Computed values

TiPd2Mg [P4/mmm] by MACE-MPA-0 (machine-learned potential) -> volume 16.3 Å³ per atom
niobium(IV) sulfide (NbS2), free-standing 2D crystal, at the lattice parameters of MoS2 by PBEsol -> density of states within about 0.2 eV of the Fermi level 0.804 states/eV per atom
Ag2PNS4 [Cm], (001) plane strained biaxially by +1.6%, remaining dimensions unchanged by PBE+D3(BJ) -> density of states within about 0.2 eV of the Fermi level 0.377 states/eV per atom, energy relative to the unstrained cell 1.771 meV/atom, mean in-plane stress, positive in tension 1.070 GPa
ordered Sc0.5In0.5N [P4/mmm] by r2SCAN -> volume 12.0 Å³ per atom
W2MoO9 [Cmmm], -1.2% uniaxial strain parallel to [010] by PBEsol -> energy relative to the unstrained cell 2.588 meV/atom, uniaxial stress, positive in tension -4.297 GPa
indium mononitride (InN) by MS2 -> volume 15.5 Å³ per atom [expt.: volume 15.39 Å³/atom (diffraction)]
BiSbSTe2, free-standing 2D crystal, +1.5% in-plane biaxial strain by PBEsol (remark: without LO-TO splitting) -> top optical phonon 225 cm⁻¹
TaWMo2Ge4Si4 [Imm2], at 20 GPa by LDA -> density of states within about 0.4 eV of the Fermi level 0.266 states/eV per atom